Computed values

compound & symmetry & theory & volume per atom [Å^3/atom] & experiment \\
\hline
C15H15O2RuS & P-1 & r2SCAN+rVV10 & 9.8 & - \\
Pt14CoW & P4/mmm & DFT-r2SCAN & 15.1 & - \\
Sn2Zn2Sb3P & C2 & r2SCAN+rVV10 & 28.6 & - \\
Hf3TaB4 & Pm & DFT-r2SCAN & 12.4 & - \\
Na3Mn2USe6 & C2/m & DFT-r2SCAN & 23.4 & - \\
SrIn4S7 & Pmmn & r2SCAN+rVV10 & 25.4 & - \\
In3AgY8 & P63mc & DFT-r2SCAN & 28.3 & - \\
PtCo7 & Fm-3m & DFT-r2SCAN & 11.6 & - \\
AgTl2CsCl4 & Cmcm & r2SCAN+rVV10 & 32.3 & - \\
La3Si2 & Immm & DFT-r2SCAN & 28.0 & - \\
Tl2Ce2MnSe6 & C2/m & r2SCAN+rVV10 & 30.0 & - \\
Rb2B4O7 & P-1 & DFT-r2SCAN & 12.8 & volume = 12.80 Å³/atom (diffraction) \\